Task: estimate the Stillinger-Weber (force field) result for Cd5HgSe3Te3 (P3m1) (remark: without LO-TO splitting).
Answer: highest phonon wavenumber at q = 0 (without LO–TO splitting) 241 1/cm

Q: What does DFT-r2SCAN give for Ta2Zn (Fmmm)?
A: The DOS within ~0.2 eV of E_F is 0.692 states/eV per atom and the mean Fermi velocity ⟨v_F⟩ is 4.669 10⁵ m/s.

Task: estimate the DFT-PBEsol result for YOs2GeP (I4mm).
Answer: formation enthalpy -0.67 eV atom⁻¹

Q: What does DFT-r2SCAN give for ScCu5Au4 (C2/m)?
A: The DOS within ~0.2 eV of E_F is 0.329 states/eV per atom.

Task: estimate the r²SCAN+SOC result for Mg4ScAg5 (P4/mmm).
Answer: DOS within ~0.2 eV of E_F 0.387 states/eV per atom

Q: What does DFT-PBEsol give for TaAsP (P2/c) (+0.8% uniaxial strain along [010])?
A: The V/N is 16.7 A^3/atom.

Task: estimate the PET-MAD-S 1.6 (machine-learned potential) result for SrGeF (R-3m).
Answer: V/N 20.8 A^3/atom

Q: What does DFT-PBEsol give for Mg2GeO4 (magnesium orthogermanate) (I4/mmm) (remark: without LO-TO splitting)?
A: The highest phonon wavenumber at q = 0 (without LO–TO splitting) is 786 1/cm.
In the lab, Mg2GeO4 (Fd-3m) shows a highest zone-centre phonon of 777 cm⁻¹ (powder, Raman).

Task: estimate the SevenNet-l3i5 (machine-learned potential) result for SnReF6 (R-3).
Answer: V/N 17.7 A^3/atom

Q: What does AM05 give for Fe5MnSi2 (P-4m2)?
A: The DOS within ~0.2 eV of E_F is 1.005 states/eV per atom, the spin polarization P close to the Fermi level is 43.30 % and the maximum spin magnetic moment on a single atom is 2.378 Bohr magnetons.

Q: What does MS-B86bl give for C6H4Br2O2Se (Pc) (at 0.5 GPa) (remark: doubtful)?
A: The electron band mass is 1.17 m₀.

Q: What does MACE-MPA-0 (machine-learned potential) give for Hf5Mn4Co (P4/mmm)?
A: The lowest q = 0 optical phonon frequency ν_opt (minus sign if imaginary) is 46.54 1/cm.

Q: What does MACE-MPA-0 (machine-learned potential) give for Sc2Ge2S7 (C2/m)?
A: The incompressibility is 55 GPa.

Task: estimate the DFT (LDA) result for CoPdSi2 (P4mm) (remark: without LO-TO splitting).
Answer: highest phonon wavenumber at q = 0 (without LO–TO splitting) 394 1/cm

Q: What does DFT-HSE06 give for Mg2SiS4 (P-3m1) (+1% uniaxial strain along [11-20])?
A: The theoretical band-gap energy is 3.34 eV.

Q: What does DFT-PBEsol give for Cr5Al (C2/m)?
A: The DOS within ~0.2 eV of E_F is 0.688 states/eV per atom, the Voigt–Reuss–Hill shear modulus is 116.3 GPa, the isotropic Young's modulus in the Voigt–Reuss–Hill (VRH) scheme is 300.2 GPa, the Poisson's ratio (Hill) is 0.291, the speed of sound (longitudinal, polycrystalline) is 7.587 km s⁻¹ and the polycrystalline shear wave velocity is 4.122 km s⁻¹.